Calculations on the (101) face of AgO (silver(I,III) oxide) in P4_2/mmc (film 5.6 angstroms in thickness) with DFT (PBEsol) yield a mean distance to the nearest neighbour of 2.036 Å, a distance between the film's outermost nuclei of 3.872 Å and a shortest distance between two atoms of 2.025 Å.
With r2SCAN meta-GGA, we obtain for alpha-aluminum a volume of 15.9 Å³/atom. Measurements on it find a volume of 16.60 Å³/atom (diffraction).
Calculations on the rock-salt scandium monosulfide (110) surface (film 3.6 angstroms in thickness) with optB86b-vdW (remark: doubtful: it includes the strain energy of another functional's geometry) yield a surface energy of 1.26 J/m2.
With SevenNet-0 (machine-learned potential), we obtain for a neutral N vacancy (site 2 of 2) in phenacite-type germanium(IV) nitride (28-atom supercell, Ge-rich conditions) a defect formation energy of 1.93 eV.
With SevenNet-0 (machine-learned potential), we obtain for Mg2HfSnO6 in R3 an energy of formation of -2.66 eV/atom.
With SevenNet-0 (machine-learned potential), we obtain for neutral Nb on the Ti site in MoNb2TiN4 in P2/m (supercell size: 32 atoms, reference: pure elements) a defect formation energy of 1.64 eV.
Calculations on low quartz (silicon dioxide) with Tersoff (force field) yield a volume of 13.7 Å³/atom. Experiment gives it a volume of 12.58 Å³/atom (298 K, diffraction).
Calculations on Sr substituting for Y in Al2BiYO6 in R32 (1 of 4 replaced) with MS2 (remark: doubtful) yield a net spin moment of the cell of 0.435 μB and a largest spin moment on one atom of 0.052 μB.
Calculations on Sb substituting for Si in orthorhombic MgSiN2 in Pna21 (1 in 8) with MACE-MPA-0 (machine-learned potential) yield a substitution energy of 4.75 eV.
With PBE+D3(BJ), we obtain for a sheet of β-GaSe in P63/mmc (3 layers) a cleavage energy of 0.31 J/m2.
With MACE-MPA-0 (machine-learned potential), we obtain for Ge substituting for Sn (site 2 of 5) in NaSn2 in C2/m (1 in 16) a substitution energy of 0.26 eV.
Calculations on Pt substituting for Ru in FeRuBi2O6 in R3 (1 of 4 replaced) with DFT (PBE) (remark: not the ground state) yield a lattice constant a of 5.673 Å, a lattice constant c of 13.91 Å, a mean distance from the doped site to its 6 nearest neighbours of 2.063 Å and a change in volume per atom of 0.742 %.